Calculations on BaSrTi2O6 in P4/mmm with DFT (PBEsol) yield a calculated smallest direct gap of 2.045 eV. In experiments on BaSrTi2O6 (alloy, Pm-3m), the smallest direct gap is 3.96 eV (film, optical transmittance). Calculations on CuAg3Zn2Si2S8 in P1, triclinic (uniaxial [010] strain of +2%) with B1WC yield a calculated smallest direct gap of 2.393 eV. With HSE06 hybrid DFT, we obtain for CuBiTe in C2/c, monoclinic (at the lattice parameters of AuBiTe) a calculated smallest direct gap of 0.652 eV. Calculations on C6H5NO2 in P-1, triclinic with mBEEF yield a calculated smallest direct gap of 3.667 eV. With HSE06+D3(BJ), we obtain for C8H20Cl4Se2Sn in P2_1/c, monoclinic a calculated smallest direct gap of 3.715 eV and a hole mass (harmonic mean over directions) of 3.009 m_e. Calculations on In3Al2PSb4 in C2, monoclinic ((001) biaxial strain, ε∥ = +3%, ε⊥ = 0) with r²SCAN50 yield a calculated smallest direct gap of 2.547 eV. Calculations on Ag2ZnGeS2Se2 in Fmm2, orthorhombic with evGW0@r²SCAN yield a calculated smallest direct gap of 1.075 eV. With HSE06+D3(BJ), we obtain for C11H17NO3 in P1, triclinic (uniaxial [001] strain of -1.5%) a calculated smallest direct gap of 5.652 eV. With SCAN+rVV10, we obtain for CaGa4O7 in C2/c, monoclinic (uniaxial [100] strain of +2.4%) a calculated smallest direct gap of 3.136 eV. Calculations on PbCd2SSe2 in Imm2, orthorhombic with HSE06 hybrid DFT yield a calculated smallest direct gap of 1.772 eV. Calculations on C3H6CrN2O6 in P21/m (-1.5% biaxial strain in the (001) plane) with HSE06 hybrid DFT yield a calculated smallest direct gap of 2.860 eV and a hole mass (harmonic mean over directions) of 4.708 m_e. Calculations on C50H60N4S2 in P-1, triclinic (4 GPa) with HSE06+D3(BJ) (remark: doubtful: the cell isn't fully relaxed) yield a calculated smallest direct gap of 1.237 eV. Calculations on GeCl3 in R-3, rhombohedral with evGW0@r²SCAN yield a calculated smallest direct gap of 7.132 eV and a median energy of the optical transitions of 12.53 eV. With LAK, we obtain for ordered Cd0.75Hg0.25Te in Fmm2, orthorhombic (uniaxial [110] strain of +1.5%) a calculated smallest direct gap of 0.790 eV. In experiments on Cd0.75Hg0.25Te (alloy, F-43m), the optical gap is 1.15 eV (film, electrodeposited as x = 0.72, annealed at 300 C with Hg loss, optical absorption). With HSE06+D3(BJ), we obtain for C16H6F4N2O2 in P2_1/c, monoclinic (6 GPa) (remark: doubtful: the cell isn't fully relaxed) a calculated smallest direct gap of 1.676 eV and a hole mass (harmonic mean over directions) of 2.729 m_e. Calculations on PbCd3Te4 in R3m, rhombohedral with LAK yield a calculated smallest direct gap of 1.444 eV. Calculations on chalcopyrite copper gallium diselenide (shear strain of +3.6% between the [110] and [001] directions) with DFT (PBEsol) (remark: doubtful: the gap is so narrow that the bands may be crossed or inverted) yield a calculated smallest direct gap of 0.075 eV. Measurements on unstrained CuGaSe2 (I-42d) find a band gap of 1.6 eV. With DFT (PBEsol), we obtain for C6H8FNTe2 in P4_1, tetragonal a calculated smallest direct gap of 1.634 eV. Calculations on tetragonal BaTiO3 in P4mm (-2.4% uniaxial strain along [110]) with HSE06 hybrid DFT yield a calculated smallest direct gap of 3.572 eV. Experimentally, unstrained BaTiO3 (P4mm) has a smallest direct gap of 3.05 eV (298 K, optical absorption). With GW (G₀W₀@r²SCAN), we obtain for Fe2P2N3Br3 in P1 (remark: doubtful) a calculated smallest direct gap of 0.727 eV. Calculations on La2ScInO6 in P21/c (at 3 GPa) with HSE06 hybrid DFT yield a calculated smallest direct gap of 5.391 eV. With SG4, we obtain for CsY2TlS4 in P-6m2, hexagonal a calculated smallest direct gap of 2.438 eV. With HSE06+D3, we obtain for C14H10Br2 in P2_1/c, monoclinic (0.5 GPa) a calculated smallest direct gap of 4.582 eV and a hole mass (harmonic mean over directions) of 4.662 m_e. With r2SCAN meta-GGA, we obtain for Ga2ScAlO6 in C2/m, monoclinic (at the lattice parameters of Lu2ScAlO6) a calculated smallest direct gap of 1.437 eV. With evGW@r²SCAN, we obtain for ordered GeSe0.75Te0.25 in Pm, monoclinic (uniaxial [010] strain of +0.8%) a calculated smallest direct gap of 1.206 eV. Calculations on ScInAl2N4 in P4/mmm (on the lattice of ScInGa2N4) with DFT (PBEsol) yield a calculated smallest direct gap of 1.785 eV. With PBE0, we obtain for Cd2Zn2Se3Te in P3m1 a calculated smallest direct gap of 1.396 eV and a median energy of the optical transitions of 6.381 eV. Calculations on calcium hydride (CaH2) in Fm-3m, cubic with r²SCAN0 yield a calculated smallest direct gap of 5.258 eV. Calculations on YAgSSe in P2_1, monoclinic (2 GPa) with r2SCAN meta-GGA yield a calculated smallest direct gap of 1.397 eV. With DFT (PBEsol), we obtain for α-cristobalite GeO2 in P41212 a calculated smallest direct gap of 3.379 eV. Measurements on GeO2 (rutile, P42/mnm) find a band gap of 4.68 eV. With evGW0@r²SCAN, we obtain for lanthanum zirconate (La2Zr2O7) in C2/m, monoclinic a calculated smallest direct gap of 6.099 eV. Calculations on Hf3Se5Te in R3, rhombohedral with HSE06+D3(BJ) yield a calculated smallest direct gap of 1.729 eV.